crystal; space group; system; method; remark; result; experiment
Ti3RhPt2; P4/mmm; -; GGA-PBEsol; -; lowest optical phonon at the zone centre (negative if imaginary) 65.28 cm⁻¹; -
BaCoSiO6; P312; using the BaIrSiO6 cell parameters; PBEsol+SOC; -; "largest spin moment on one atom 1.486 μB; largest orbital moment on one atom, in size 0.020 μB"; -
A15 tungsten; -; -2.4% (110) biaxial strain; HSE; without LO-TO splitting; highest zone-center phonon frequency 276 cm⁻¹; -
ZnTaNO2; I4/mcm; -; r²SCAN; -; mean electron effective mass 0.17 electron masses; -
cubic Cs2NaAlF6; Fm-3m; +1% biaxial strain in the (001) plane; PET-OMat-S (machine-learned potential); -; volume 16.8 Å³ per atom; unstrained Cs2NaAlF6 (R-3m): volume 16.46 Å³/atom (diffraction)
AgO2; Immm; -; GGA-PBEsol; -; "density of states within about 0.2 eV of the Fermi level 0.969 states/eV per atom; Drude plasma energy (mean over directions) 3.176 eV; resistivity times mean free path, ρλ (mean over directions) 11.41 10⁻¹⁶ Ω m²"; -
Zn2Cd3S2Te3; Imm2; -; Stillinger-Weber (force field); -; "shear modulus (Hill average) 26.63 GPa; Young's modulus (Hill average) 68.99 GPa; highest zone-centre vibration of the computed cell 410.6 cm⁻¹; energy of mixing from Cd5S2Te3 and Zn5S2Te3 in the Imm2 structure -1.435 meV/atom; Poisson's ratio (Hill average) 0.295; longitudinal speed of sound in a polycrystal 4.098 km/s"; -
LaHf2Ga2; I4/mmm; -; rVV10; doubtful: it includes the strain energy of another functional's geometry; formation energy -0.33 eV per atom; -
LaMnAs; P4/nmm; -; r2SCAN+D3(BJ); "doubtful; without LO-TO splitting"; highest zone-center phonon frequency 208 cm⁻¹; -
PbZnHg2S4; I-42m; -; GGA-PBEsol; doubtful; "mean electronic relative permittivity 8.198; long-wavelength refractive index (mean over directions) 2.863"; -
Nb2TiC3; Immm; -; r²SCAN; -; volume 10.9 Å³ per atom; -
Ag2LiAsTeSe3; P1; -; HSE; -; theoretical band gap 1.24 eV; -
Ca2RhNiZn; Imm2; at 6 GPa; HISS; -; volume 18.3 Å³ per atom; -
Ga4Al3As3Sb4; R3m; using the Ga4Al3P3Sb4 cell parameters; r²SCAN; -; "mean distance to the nearest neighbour 2.498 Å; mean distance from the As site to its 4 nearest neighbours 2.484 Å"; -
NaLiSe; P4/nmm; -; GGA-PBEsol; -; mean electron effective mass 0.23 electron masses; -
ZrNbMo; I4mm; -; r²SCAN; -; "lattice constant a 3.298 Å; lattice constant c 10.28 Å; density 8.318 g/cm³; mean distance to the nearest neighbour 2.789 Å"; -
Ga4NP2As; Cm; -; HSE; -; theoretical smallest direct gap 0.422 eV; -
MgP2O6 (magnesium metaphosphate); C2/m; -; AFQMC; -; cohesive energy 5.140 eV/atom; -
YLuNi2Sb2; P-4m2; superlattice, 1/1 stacking; r²SCAN; -; hole mass (harmonic mean over directions) 0.217 m_e; -
Ni6GeSi2; P-62m; -; r²SCAN; -; volume 11.0 Å³ per atom; -
TaAu; P4/nmm; -; MS-B86bl; -; volume 17.3 Å³ per atom; -
In3Al2P2As3; Imm2; -; MACE-MPA-0 (machine-learned potential); -; "shear modulus (Hill average) 28.41 GPa; Young's modulus (Hill average) 74.73 GPa; Poisson's ratio (Hill average) 0.315; Vickers hardness (empirical estimate) 4.290 GPa; longitudinal speed of sound in a polycrystal 4.884 km/s; transverse speed of sound in a polycrystal 2.537 km/s"; -
NaSc2NbO6; R3; -; GGA-PBEsol; -; "hole mass (harmonic mean over directions) 2.361 m_e; shear modulus (Hill average) 62.28 GPa; Young's modulus (Hill average) 161.6 GPa; elastic constant C11 245.4 GPa; elastic constant C12 119.7 GPa; elastic constant C13 71.06 GPa"; -
MoNbAl2; P4/mmm; -; GGA-PBEsol; -; lowest optical phonon at the zone centre (negative if imaginary) 208.0 cm⁻¹; -